Simulation summary

| formula | method | volume per atom [Å^3/atom] | experimental value |
|---|---|---|---|
| tetragonal CaWO4 | r2SCAN meta-GGA | 13.0 | volume 13.02 Å³/atom (298 K, diffraction) |
| Si-XII | GFN1-xTB (tight binding) | 19.9 | Si (Fd-3m): volume 20.02 Å³/atom (298 K, diffraction) |